Simulation summary

Ti2Ta2Al5Ni (P4mm)
functional: PET-OMat-S (machine-learned potential)
remark: without LO-TO splitting
highest zone-center phonon: 338 cm-1

ZrAlMo₄N₆ (P3̄m1)
functional: SevenNet-0 (machine-learned potential)
remark: without LO-TO splitting
highest zone-center phonon: 782 cm-1

PbFI, 2D form, both in-plane lattice constants changed by -1.5%
functional: DFT (PBE)
remark: without LO-TO splitting
highest zone-center phonon: 324 cm-1

rutile GeO₂ (P4₂/mnm), pressure: 6 GPa
functional: rigid-ion Morse (force field)
remark: without LO-TO splitting
highest zone-center phonon: 1003 cm-1
measured: GeO2 (rutile, P42/mnm) at ambient pressure: highest zone-centre phonon 870 cm⁻¹ (single crystal, nonpolarized backscattering Raman)

Ba2HfO4 (I4/mmm)
functional: DFT (PBE)
remark: without LO-TO splitting
highest zone-center phonon: 523 cm-1

RuSi₂ (Fm3̄m)
functional: DFT (r2SCAN)
remark: without LO-TO splitting
highest zone-center phonon: 263 cm-1

Y₂InN₃ (P3̄m1)
functional: DFT (LDA)
remark: without LO-TO splitting
highest zone-center phonon: 575 cm-1

ordered Zr₀.₅Ti₀.₅C (Pmmn)
functional: PET-OMat-S (machine-learned potential)
remark: without LO-TO splitting
highest zone-center phonon: 646 cm-1